crystal	space group	case	theory	remark	result	experimental value
FrYO2	P63/mmc	-	r²SCAN+D3(BJ)-ATM	-	calculated minimum direct energy gap 3.496 eV	-
In3AlP3Sb	Pmm2	-	r²SCAN0	-	calculated minimum direct energy gap 2.155 eV	-
GeSi7	Cm	-	GW (G0W0@r²SCAN)	-	calculated minimum direct energy gap 1.514 eV	-
LiIBr2	R-3m	-	r2SCAN	-	calculated minimum direct energy gap 1.062 eV	-
RbK3Na2As2	P3m1	uniaxial [11-20] strain of -1%	N12-SX	-	calculated minimum direct energy gap 0.664 eV; strain-induced change in total energy 0.379 meV/atom; σ (uniaxial, tension positive) -0.319 GPa	-
Cd4ZnS4Se	R3m	+2.4% biaxial strain in the (0001) plane	r2SCAN	-	calculated minimum direct energy gap 1.414 eV	-
NaCl-type GaN	-	uniaxial [001] strain of +2%	r²SCAN0	-	calculated minimum direct energy gap 4.928 eV	unstrained GaN (wurtzite, P63mc): band gap = 3.4 eV (optical)
CaZn3Se4	Pm	-	HSE06	-	calculated minimum direct energy gap 2.359 eV	-
TaSbV2O10	Amm2	-	GW (G0W0@r²SCAN)	-	calculated minimum direct energy gap 3.482 eV	-
Mg5SSe4	Immm	-	r²SCANh+SOC	-	calculated minimum direct energy gap 3.004 eV	-
Mg2LaNbO6	R3	-	MVS	-	calculated minimum direct energy gap 4.274 eV	-
Pb2InNbO6	Fm-3m	-	HISS	-	calculated minimum direct energy gap 4.307 eV	-
TiIrMgAl	F-43m	-	r2SCAN	-	calculated minimum direct energy gap 1.483 eV	-
Sc2YGaN4	R3m	constrained to the Sc2InGaN4 lattice	CAM-B3LYP	-	calculated minimum direct energy gap 5.862 eV	-
CsK3AuCl3	Pm-3m	-3% equibiaxial strain in (111)	HISS+SOC	-	calculated minimum direct energy gap 4.510 eV	-
zinc-blende ZnO	-	-	LDA	-	calculated minimum direct energy gap 0.701 eV	band gap = 3.27 eV (zinc blende)
Cu2SiS3	Imm2	-1.5% equibiaxial strain in (010)	PBEsol	-	calculated minimum direct energy gap 0.307 eV	unstrained Cu2SiS3 (Cc): band gap = 2.56 eV (powder)
In3TaS4	I-43m	-	EV93	-	calculated minimum direct energy gap 2.399 eV	-
Al4P3As	P-4m2	uniaxial [100] strain of -1.6%	MN12-SX	-	calculated minimum direct energy gap 2.179 eV	-
ZnInAlS4	I-4	-3% equibiaxial strain in (100)	DD-RSH-CAM	-	calculated minimum direct energy gap 3.819 eV	-
Si2CN4	Aea2	-0.5% equibiaxial strain in (001)	HSE06	-	calculated minimum direct energy gap 5.856 eV	-
As2Se3	P-3m1	+2.4% equibiaxial strain in (0001)	HSE06+D3	-	calculated minimum direct energy gap 0.926 eV; strain-induced change in total energy 10.48 meV/atom; mean biaxial stress (tension positive) 2.959 GPa	unstrained As2Se3 (phase not stated): smallest direct gap = 2.0 eV (single crystal, 300 K, optical absorption)
YGaN2	P-4m2	uniaxial [100] strain of +1%	GLLB-SC	-	calculated minimum direct energy gap 2.684 eV	-
Zn2Ga2O5	R3m	-3% equibiaxial strain in (10-10)	PBEsol	-	calculated minimum direct energy gap 1.222 eV	-
Sb2O2Se	I4/mmm	-	r²SCAN0	-	calculated minimum direct energy gap 2.391 eV	-
Al3P2Sb	I-4m2	uniaxial [001] strain of -1%	HSE06	-	calculated minimum direct energy gap 1.843 eV	-
Ca3SeC3	P-6m2	-	HSE06	-	calculated minimum direct energy gap 2.775 eV	-
RbAg2YCl6	R-3	-	HSE06	-	calculated minimum direct energy gap 4.740 eV; GH 4.93 GPa; VRH-averaged elastic modulus E 13.28 GPa; elastic modulus C11 26.65 GPa; elastic modulus C12 14.35 GPa; elastic modulus C13 8.71 GPa	-
Ga2AlAs3	I-4m2	-	r²SCAN0	-	calculated minimum direct energy gap 2.557 eV	-
GaAlN2	P-4m2	-	GW (G0W0@r²SCAN)	doubtful: the differences between the cells may be largely numerical noise or rounding	calculated minimum direct energy gap 4.437 eV	-
zinc-blende CdSe	F-43m	uniaxial [111] strain of -0.8%	DD-r²SCANH	-	calculated minimum direct energy gap 1.517 eV	unstrained CdSe (zincblende, F-43m): band gap = 1.7 eV (300 K)
K2Cd2OSe2	C2/m	-1.5% equibiaxial strain in (010)	r2SCAN	-	calculated minimum direct energy gap 1.937 eV	-